Calculated properties

PtCo2NiB4 (Pm), -1% biaxial strain in the (100) plane
functional: r²SCAN
d_max from Ni to its first coordination shell: 2.217 Å
perpendicular strain ε⊥ along the (100) normal: 1.072 %

Ta2ZrSi6 (C222)
functional: PBE
formation energy: -0.51 eV per atom

rhombohedral perovskite rubidium germanium triiodide, biaxially strained by +3% in the (10-10) plane, cell otherwise fixed
functional: HSEsol
calculated Eg: 0.91 eV

GeFCl (P4/nmm)
functional: HSE06@PBE
calculated Eg: 3.54 eV

VNbTi2Si4 (Pmmm), at 2.5 gigapascals
functional: PBEsol
density of states N(E) averaged over approximately EF ± 0.2 eV: 0.607 states/eV per atom

T-lanthanum copper oxide (I4/mmm), (001) biaxial strain, ε = +2%
functional: SevenNet-0 (machine-learned potential)
average volume per atom: 14.0 A^3/atom
expt.: unstrained La2CuO4 (Cmce): volume = 13.58 Å³/atom (diffraction)

Sr2HfZrO6 (C2/m)
functional: MS2
reciprocal of the direction-averaged inverse hole effective mass: 2.091 m₀

SrCaRu2O6 (Imm2)
functional: AM05
remark: doubtful: it includes the strain energy of another functional's geometry
formation energy: -1.76 eV per atom